- Al2NP in Pmc21: DFT (PBE) theoretical lowest direct bandgap 0.709 eV
- LiH in Fm-3m: DFT (PBEsol) unit-cell edge length a 3.980 Å, density 0.837 g/cm^3, average nearest-neighbor distance 1.990 Å; vs expt.: a = 4.083 Å (298 K, X-ray diffraction), density = 0.78 g/cm³ (relative density)
- Ni3Si in Pm-3m: r2SCAN meta-GGA mean Fermi velocity ⟨v_F⟩ 1.714 10⁵ m/s, Drude ħω_p (rms average over x, y and z) 1.977 eV, ρ_0λ averaged over transport directions 22.62 10⁻¹⁶ Ω m²
- CdTe, -0.5% (110) biaxial strain: PET-OMAD-S (machine-learned potential) strain energy per atom 0.330 meV per atom, average in-plane stress (σ_xx + σ_yy)/2 (tensile > 0) -0.315 GPa